* 14H-SiC: MACE-MPA-0 (machine-learned potential) volume 11 Å³/atom; vs experiment: volume = 10.35 Å³/atom (diffraction)
* Zr2AgC in P63/mmc: PBEsol density of states within about 0.2 eV of the Fermi level 0.814 states/eV per atom
* Ba₂TiTaO₆ in P4/mmm, biaxial ε∥ = -3%, (110) plane: MACE-MPA-0 (machine-learned potential) energy relative to the unstrained cell 25.36 meV/atom, mean in-plane stress, positive in tension -10.55 GPa
* NaNiTeO4 in Imma: PBE+U largest spin moment on one atom 1.780 μB
* CuSbF₂Br₂ in P4mm: LDA density of states within about 0.2 eV of the Fermi level 0.116 states/eV per atom
* In4GaAlAs6 in P3m1, +2.4% biaxial strain in the (0001) plane, other dimensions held: LDA mean distance to the nearest neighbour 2.559 Å, shortest distance from Al to its first shell of neighbours 2.457 Å, longest distance from Al to its first shell of neighbours 2.566 Å
* LaAlSi in I4₁md, biaxial ε∥ = -2.4%, (001) plane: SevenNet-0 (machine-learned potential) volume 22 Å³/atom
* LiBiO3 in R-3c: SevenNet-l3i5 (machine-learned potential) lowest optical phonon at the zone centre (negative if imaginary) -151.8 cm⁻¹